[DFT (PBEsol)] spinel ZnSc2O4: mh* (harmonic average over directions) = 0.933 m_e, Voigt–Reuss–Hill shear modulus = 76.96 GPa, Young's modulus E in the Hill approximation = 199.3 GPa, elastic stiffness c11 = 241.6 GPa, elastic stiffness c12 = 122.1 GPa
[DFT (PBEsol)] L10 NiFe [P4/mmm, no. 123]: volume = 10.9 A^3/atom [observed: volume 11.49 Å³/atom (diffraction)]
[DFT-LDA] wurtzite aluminum nitride: volume = 10.1 A^3/atom [observed: volume 10.43 Å³/atom (diffraction)]
[DFT (PBE)] MoTe2, sheet: average in-plane Young's modulus Y2D = 78.30 N/m
[MACE-MPA-0 (machine-learned potential)] Ta2WMoSi8 [Cmm2, no. 35], (100) in-plane biaxial strain of -1%: volume = 13.7 A^3/atom
[PET-OMAD-S (machine-learned potential)] BaSrTi2O6 [Amm2], +1.5% uniaxial strain along [010]: volume = 12.3 A^3/atom
[GFN1-xTB (tight binding)] Zr3S4 [Cmmm, no. 65]: electronic density of states near the Fermi level (within about 0.2 eV) = 3.555 states/eV per atom
[DFT-LDA] ordered Sn0.25Si0.25Ge0.5 [P3m1, no. 156], -1.5% uniaxial strain parallel to [11-20]: volume = 24.1 A^3/atom
[PBEsol+D3(BJ)] SnZnTe2 [R-3m, no. 166]: electronic density of states near the Fermi level (within about 0.2 eV) = 0.323 states/eV per atom, mean Fermi speed = 7.914 10⁵ m/s
[PBE+U] SrEu2Au2 [R-3, no. 148]: largest local spin magnetic moment μ_spin = 6.780 μB
[PBE+D3(BJ)] ordered W0.5Mo0.5Se2 [P-6m2, no. 187], (0001) in-plane biaxial strain of -1%: lowest Γ-point phonon frequency excluding acoustic modes (imaginary reported as negative) = 29.27 1/cm, average high-frequency dielectric constant = 13.70, long-wavelength index of refraction (isotropic average) = 3.701
[PET-MAD-S 1.6 (machine-learned potential)] YSc2GaN4 [P4/mmm], -0.75% biaxial strain in the (001) plane: strain energy per atom = 1.397 meV atom⁻¹, ⟨σ∥⟩ (tension positive) = -2.545 GPa
[DFT (PBEsol)] GaAlO3 [Cm, no. 8]: a = 12.07 Å, b lattice parameter = 2.983 Å, lattice constant c = 5.724 Å, calculated density = 4.801 g/cm³, mean nearest-neighbour (NN) spacing = 1.828 Å, β (conventional cell) = 103.8 °
[DFT (PBEsol)] CuPt-ordered InGaP2 [R3m]: lowest Γ-point phonon frequency excluding acoustic modes (imaginary reported as negative) = 62.57 1/cm
[DFT (PBEsol)] L10 NiCo: magnetic moment per atom = 1.14 μ_B/atom [observed: NiCo (Fm-3m): saturation moment per atom 1.2 μB (extrapolated to 0 K and infinite field, magnetic induction)]
[DFT (r2SCAN)] LiRuIn2 [Fm-3m], +4.5% biaxial strain in the (110) plane, other dimensions held: electronic density of states near the Fermi level (within about 0.2 eV) = 0.514 states/eV per atom, mean Fermi speed = 6.293 10⁵ m/s
[DFT (PBE)] NbTiSi4 [F222, no. 22]: ΔEf = -0.55 eV atom⁻¹
[PBE+U] hexagonal CsFeF3 [P63/mmc]: ΔEf = -2.77 eV atom⁻¹
[AM05] Lu2CoRu5B4 [Cmmm, no. 65]: electronic density of states near the Fermi level (within about 0.4 eV) = 0.649 states/eV per atom
[r2SCAN+D3(BJ)] ordered In0.5Ga0.5S [P-6m2, no. 187]: calculated energy band gap = 1.46 eV
[DFT (PBE)] Sr2HfRuO6 [C2/m, no. 12]: electronic density of states near the Fermi level (within about 0.2 eV) = 0.282 states/eV per atom, electron spin polarization in an energy window around EF = -98.91 %
[MACE-MPA-0 (machine-learned potential)] TiNbMo2 [Fm-3m, no. 225]: bulk modulus = 182 GPa
[DFT (PBEsol)] V2Te3 [R-3, no. 148], (0001) in-plane biaxial strain of -2%: magnetic moment per atom = 0.77 μ_B/atom
[AM05] ordered PbSe0.6Te0.4 [C2/m, no. 12], (001) in-plane biaxial strain of -0.5%: calculated lowest direct band-gap energy E_dir = 0.493 eV
[revPBE] CsKNO8Br [I-4m2, no. 119] (remark: doubtful: the average over energy may be far from the value at the Fermi level itself, and can even change the other way): electronic density of states near the Fermi level (within about 0.4 eV) = 0.636 states/eV per atom
[DFT (PBE)] K6MnTe4 [P63mc], spins ferromagnetic: largest local spin magnetic moment μ_spin = 4.057 μB
[HSE06@PBE] Mg2OsH6 [Fm-3m]: calculated lowest direct band-gap energy E_dir = 4.628 eV
[DFT (PBEsol)] beta-silicon nitride, (10-10) in-plane biaxial strain of -2.25%: mh* (harmonic average over directions) = 1.074 m_e, strain energy per atom = 16.38 meV atom⁻¹, ⟨σ∥⟩ (tension positive) = -11.24 GPa
[PBE+D3(BJ)] ZrTe2 (zirconium ditelluride) [P-3m1, no. 164]: electronic density of states near the Fermi level (within about 0.2 eV) = 0.338 states/eV per atom, mean Fermi speed = 5.354 10⁵ m/s, Voigt–Reuss–Hill shear modulus = 25.63 GPa, Young's modulus E in the Hill approximation = 61.43 GPa, elastic stiffness c11 = 74.82 GPa, elastic stiffness c12 = 14.64 GPa
[DFT (PBEsol)] AlAg [P4/nmm]: electronic density of states near the Fermi level (within about 0.2 eV) = 0.251 states/eV per atom, mean Fermi speed = 9.702 10⁵ m/s
[DFT-LDA] ZrSiC2 [P3m1, no. 156] (remark: doubtful): average high-frequency dielectric constant = 13.46, long-wavelength index of refraction (isotropic average) = 3.668
[DFT-LDA] WS3 [P4/ncc]: structural energy difference relative to the P4/nmm form = -316.7 meV atom⁻¹